chalcopyrite CuGaSe2 in I-42d
functional: PBE0
calculated band gap: 2.02 eV
measured: band gap = 1.7 eV (chalcopyrite)

Hf3MoSe5Te3 in P3m1
functional: HSE06
calculated band gap: 0.00 eV

cubic perovskite BZO, applied [110]–[001] shear of +1.5%
functional: r2SCAN
calculated band gap: 3.67 eV
measured: unstrained BaZrO3 (Pm-3m): band gap = 5.02 eV (powder, diffuse reflectance)

SrCaAuAg in Amm2
functional: HSE06
calculated band gap: 0.00 eV

NaLi2Lu3S6 in No. 12
functional: HSE06
calculated band gap: 3.14 eV

MgCdZn4Se6 in Pmm2
functional: PBEsol
calculated band gap: 1.16 eV

RbO in No. 71, in the CsO lattice
functional: PBEsol
calculated band gap: 1.52 eV

gamma'-molybdenum monocarbide in No. 194
functional: HSE06
calculated band gap: 0.00 eV
measured: MoC (NaCl type, Fm-3m): band gap = 0 eV (a metal, no gap)

Rb2LiRhBr6 in P-3m1
functional: DD-r2SCANH+SOC
calculated band gap: 4.42 eV

CaLaZn2As2 in No. 164
functional: PBEsol
calculated band gap: 0.00 eV

B2 TiCo in Pm-3m, +2.25% shear strain between [001] and [110]
functional: HSE06
calculated band gap: 0.00 eV
measured: unstrained TiCo (Pm-3m): band gap = 0 eV (a metal, no gap)

Sn2SiGeSe6 in No. 4
functional: LDA
calculated band gap: 0.81 eV

indium monosulfide in No. 160
functional: HSEsol
calculated band gap: 1.56 eV
measured: InS (Pnnm): band gap = 1.9 eV (single crystal, 300 K, optical measurements)

RhAl2In in No. 119
functional: vdW-DF2
calculated band gap: 0.00 eV

CaAlLaGa in F-43m, on the lattice of CaMgLaGa
functional: PBEsol
calculated band gap: 0.00 eV

PdAuIn2 in Fm-3m
functional: HSE06
calculated band gap: 0.00 eV

As2OSe2 in P21
functional: rVV10
calculated band gap: 0.38 eV

NaLiCuPS4 in No. 82, (001)-plane biaxial strain: +1.6%
functional: WC
calculated band gap: 1.88 eV

K2Al2Se3Te in No. 5
functional: HSE06
calculated band gap: 3.52 eV

CsTaOBr4 in No. 5
functional: B3PW91
calculated band gap: 3.74 eV

GaZn5 in No. 187
functional: LDA
calculated band gap: 0.00 eV

SiCN2 in No. 31, +3% biaxial (001) strain at constant perpendicular cell length
functional: DD-r2SCANH
calculated band gap: 3.30 eV

Ta2Rh in No. 140
functional: HSE06
calculated band gap: 0.00 eV

CsGaSe2 in C2/c, at 1.5 GPa
functional: GLLB-SC
calculated band gap: 4.28 eV

arsenic dioxide in No. 15
functional: SCAN+rVV10
calculated band gap: 2.48 eV

Co3Al2Ge in Cmmm, on the lattice of Co3Ga2Ge
functional: r2SCAN+rVV10
calculated band gap: 0.00 eV

AlCu in No. 191
functional: PBEsol
calculated band gap: 0.00 eV
measured: AlCu (body-centered orthorhombic): band gap = 0 eV (metallic, no gap)

L21 NbNi2Ga
functional: HSE06
calculated band gap: 0.00 eV
measured: band gap = 0 eV (Heusler, a metal, no gap)

Cd3Hg2S4Te in No. 44, (100)-plane biaxial strain: -1.5%
functional: PBEsol+D3(BJ)
calculated band gap: 0.00 eV

LaFe2Si2 in No. 139
functional: TM
calculated band gap: 0.00 eV

germanium(IV) sulfide in No. 36
functional: HSE06
calculated band gap: 1.29 eV
measured: GeS2 (phase not stated): band gap = 3.4 eV

PbZn3SSe3 in No. 156
functional: HSE06
calculated band gap: 1.36 eV